Calculated properties

Q: What does r2SCAN+SOC give for monoclinic Pd$_2$Cu$_2$Sn (001) in C2/m (13.6 Å film)?
A: The electronic density of states near the Fermi level (within about 0.2 eV) is 0.393 states/eV per atom.

Task: estimate the PBEsol result for monoclinic CsC$_2$N$_5$ (001) in C2/c (6.0 Å film).
Answer: E$_{vac}$ − E$_{CBM}$ 2.15 eV

Task: estimate the r2SCAN+rVV10 result for Cr incorporated on the Sb sublattice (3-fold site) in stibnite Sb$_2$S$_3$ (1 in 16).
Answer: lattice parameter a 11.64 Å, cell parameter along the b axis 3.823 Å, lattice parameter c 10.89 Å, average nearest-neighbor distance at the 3-coordinate dopant site 2.409 Å and ΔV/V (per-atom volumes) -1.839 %

Q: What does PBEsol give for tetragonal CoPtNi$_2$ (100) in I$\bar{4}$m2 (9.0 Å film)?
A: The vacuum work function is 5.15 eV.

Task: estimate the PBEsol result for P incorporated on the Se sublattice (site 2 of 3) in monoclinic Mg$_2$CdSe$_3$ in Cc (1 in 18).
Answer: substitution energy E$_{sub}$ 2.81 eV

Q: What does LDA give for the (110) surface of RhGaO4 in I41md (11.2 Å film)?
A: The electronic density of states near the Fermi level (within about 0.2 eV) is 0.607 states/eV per atom.

Task: estimate the r²SCAN result for hexagonal SrAuP (11$\bar{2}$0) in P$\bar{6}$m2 (4.3 Å film).
Answer: average nearest-neighbour interatomic distance 2.602 Å, height difference between the highest and lowest nuclei in the film 2.122 Å and smallest interatomic separation 2.371 Å

Task: estimate the MS0 result for Br incorporated on the Se sublattice in rhombohedral Pd$_3$Se$_2$ in R3 (1 in 14).
Answer: electronic density of states near the Fermi level (within about 0.4 eV) 0.392 states/eV per atom

Q: What does r²SCAN give for the (110) surface of Mg5Ni in P4/mmm (8.8 Å film)?
A: The vacuum work function is 3.76 eV.

Task: estimate the r²SCAN result for Si incorporated on the W sublattice in wolframite-type MgWO$_4$ in P2/c (1 in 4).
Answer: computed maximum bandgap in the neighbourhood of the Fermi energy 2.493 eV and computed HOMO-LUMO gap 0.809 eV
As measured, undoped MgWO4 (wolframite, P2/c) has a band gap of 4.06 eV (direct, optical absorption).

Task: estimate the BEEF-vdW result for hexagonal MnCuGa in P6$_3$/mmc.
Answer: electronic density of states near the Fermi level (within about 0.2 eV) 0.629 states/eV per atom, spin polarisation of the electronic states near the Fermi level -40.40 % and maximum site-projected spin moment 3.212 μ_B

Q: What does r²SCAN give for Zn substituting for Al in InAlAsSb in R3m (1 in 7)?
A: The substitution energy E$_{sub}$ is 0.92 eV.

Task: estimate the PET-OMat-S (machine-learned potential) result for hexagonal Hf$_5$ZrN$_6$ in P$\bar{6}$.
Answer: speed of sound (shear waves, polycrystal) 3.122 km s⁻¹ and θ$_D$ from the mean sound velocity 442.1 K

Task: estimate the PBEsol result for Ru substituting for Co in CoPd2Al3 in P4/mmm (1 in 4).
Answer: electronic density of states near the Fermi level (within about 0.4 eV) 0.374 states/eV per atom, spin polarisation of the electronic states near the Fermi level 2.34 % and maximum site-projected spin moment 0.410 μ_B

Q: What does BEEF-vdW give for a neutral Ti vacancy (site 2 of 3) in Ti5MoCo4 in P4/mmm (40-atom cell, from the pure elements)?
A: The formation energy E$_f$ is 2.53 eV.

Q: What does r2SCAN+rVV10 give for Br substituting for F in KFeFCl2 in P4/mmm (1 in 6)?
A: The net spin magnetic moment per cell is 0.000 μ_B and the maximum site-projected spin moment is 3.470 μ_B.

Task: estimate the PET-MAD-S 1.6 (machine-learned potential) result for rhombohedral V$_3$Mo$_2$ in R$\bar{3}$m.
Answer: heat of formation -0.15 eV per atom

Task: estimate the LDA result for a neutral S vacancy (site 4 of 5) in Pb4Cd3S5Te2 in P1 (28-atom cell, from the pure elements) (remark: doubtful: it includes the strain energy of another functional's geometry).
Answer: formation energy E$_f$ 2.27 eV

Q: What does r²SCAN give for a neutral In-on-Ti antisite defect in cubic Ti$_3$In in Pm$\bar{3}$m (32-atom cell)?
A: The avg. 1NN radial relaxation around the defect (+ outward, − inward) is 0.029 Å and the largest displacement magnitude among host-lattice atoms is 0.037 Å.

Q: What does r²SCAN give for tetragonal PdNi$_4$Cu$_4$ (100) in I4/mmm (7.6 Å film)?
A: The electronic density of states near the Fermi level (within about 0.2 eV) is 0.734 states/eV per atom, the spin polarisation of the electronic states near the Fermi level is -60.21 % and the maximum site-projected spin moment is 0.848 μ_B.

Q: What does r²SCAN give for CuMnSnSe4 in Imma?
A: The electronic density of states near the Fermi level (within about 0.4 eV) is 0.296 states/eV per atom, the spin polarisation of the electronic states near the Fermi level is 41.81 % and the maximum site-projected spin moment is 3.751 μ_B.

Q: What does PBEsol give for Mo incorporated on the Ti sublattice in rhombohedral BaTiO$_3$ (1 in 7)?
A: The substitution energy E$_{sub}$ is 3.66 eV.

Q: What does PBEsol give for orthorhombic TiAl$_2$ (100) in Pmmn (7.7 Å film)?
A: The electronic density of states near the Fermi level (within about 0.2 eV) is 0.886 states/eV per atom.

Task: estimate the HLE17 result for orthorhombic InSbSe$_3$ in Pnma.
Answer: computed min. direct gap 1.549 eV
Experiment gives InSbSe3 (Pnma) a band gap of 0.92 eV (optical measurement).

Task: estimate the r2SCAN+SOC result for orthorhombic AgCuIn$_2$Bi$_2$ (110) in F222 (4.8 Å film) (remark: doubtful).
Answer: vacuum work function 4.05 eV

Q: What does PBEsol give for the (010) surface of LuPtAl in Pnma (8.7 Å film)?
A: The vacuum work function is 4.16 eV.

Q: What does vdW-DF give for monoclinic AlIn$_2$Ga$_5$As$_7$Sb in Pm (remark: doubtful: it includes the strain energy of another functional's geometry)?
A: The mixing enthalpy with respect to Pm In$_3$Ga$_5$As$_7$Sb and Pm Al$_3$Ga$_5$As$_7$Sb is 8.369 meV atom⁻¹.

Task: estimate the optB88-vdW result for In incorporated on the Ga sublattice in hexagonal LaPdGa in P$\bar{6}$m2 (1 in 12).
Answer: electronic density of states near the Fermi level (within about 0.4 eV) 0.761 states/eV per atom

Q: What does r2SCAN+SOC give for Ba incorporated on the Sr sublattice in orthorhombic Sr$_2$MgGa$_3$Al$_4$ in C222 (1 in 6) (remark: doubtful: it includes the strain energy of another functional's geometry)?
A: The substitution energy E$_{sub}$ is 0.04 eV.

Task: estimate the HISS result for tetragonal GaAl$_4$P$_2$As$_3$ (100) in I$\bar{4}$m2 (7.9 Å film).
Answer: computed min. direct gap 2.670 eV

Q: What does HSE06 give for a neutral Cu vacancy (site 1 of 3) in monoclinic NiCu$_3$ in C2/m (32-atom cell)?
A: The electronic density of states near the Fermi level (within about 0.4 eV) is 0.245 states/eV per atom.

Task: estimate the HSE06 result for a neutral Co vacancy (site 7 of 7) in PdCo7Si2Ge2 in Pm (24-atom cell, from the pure elements) (remark: doubtful: it includes the strain energy of another functional's geometry).
Answer: formation energy E$_f$ 1.16 eV